DFT results

With PBE, we obtain for RhCo(11-20) surface [P-6m2, #187] (8.0 Å film) a surface energy per unit area of 2.32 J m⁻².
Calculations on the neutral Hf vacancy in ordered Hf0.5Ti0.5Se2 [P-3m1, #164] (24-atom cell, from the pure elements) with PBE+D3(BJ) yield a formation enthalpy of 6.70 eV.
Calculations on the neutral Y vacancy (site 1 of 2) in Sc4Y3N7 [C2/m, #12] (42-atom cell) with PBEsol (remark: doubtful: the moment doesn't fit the electron count, so bands are partly filled on this k-mesh) yield a theoretical largest gap near EF of 0.409 eV and a theoretical gap between the highest occupied and lowest unoccupied levels of 0.000 eV.
Calculations on the neutral S vacancy (site 3 of 4) in ordered Cd0.75Hg0.25S [P3m1, #156] (32-atom cell) with PBEsol yield an average displacement of first-nearest-neighbor atoms away from the defect site of -0.325 Å and a maximum change in position of a host atom of 0.730 Å.
With PBEsol, we obtain for monoclinic gallium(III) selenide a volume per atom of 24.5 Å^3/atom. Measurements on it find a volume of 24.56 Å³/atom (diffraction).
Calculations on a neutral Cd-on-Se antisite in Cd3SeTe2 [P3m1, #156] (24-atom cell, from the pure elements) with PET-OMat-S+D3(BJ) (machine-learned potential) yield a formation enthalpy of 3.14 eV.
With LDA, we obtain for ordered In0.6Ga0.4P [I-4m2, #119] a heat of formation of -0.28 eV per atom.
With LDA, we obtain for Si-site P (site 3 of 3) in ordered Ge0.25Si0.75 [P-6m2, #187] (16.7% P) (remark: doubtful) a total magnetic moment per cell of 0.000 Bohr magnetons and a maximum local spin moment of 0.000 Bohr magnetons.
Calculations on Al2SiO5(001) surface [Cmcm, #63] (4.5 Å film) with PBE yield an ionization potential of 5.21 eV.
With PBEsol, we obtain for cobalt monoboride(001) surface [Pnma, #62] (7.8 Å film) a work function Φ of 5.19 eV.
With GFN1-xTB (tight binding), we obtain for chlorargyrite (silver chloride) a volume per atom of 21.7 Å^3/atom. In experiments on it, the volume is 21.33 Å³/atom (diffraction).
Calculations on W2Mo(10-10) surface [P-3m1, #164] (3.9 Å film) with PBEsol yield a D(E) averaged from about 0.2 eV below to about 0.2 eV above EF of 1.015 states/eV per atom.
Calculations on Cd2HgSSe2 [Imm2, #44] with Stillinger-Weber (force field) yield a frequency of the lowest Γ-point optical mode (negative values denote imaginary frequencies) of 69.99 cm^-1.
Calculations on TiZnTe4(100) surface [P2/m, #10] (11.8 Å film) with LDA yield a D(E) averaged from about 0.2 eV below to about 0.2 eV above EF of 0.529 states/eV per atom.
Calculations on N-site C (site 7 of 8) in ordered Ta0.375Nb0.625N [P3m1, #156] (12.5% C) with r²SCAN yield a D(E) averaged from about 0.4 eV below to about 0.4 eV above EF of 0.206 states/eV per atom.
Calculations on cadmium orthosilicate(010) surface [Pbam, #55] (14.6 Å film) with PBE yield an average nearest-neighbour interatomic distance of 1.940 Å, a distance between the top and bottom atomic planes of the slab of 12.94 Å and a smallest interatomic separation of 1.751 Å.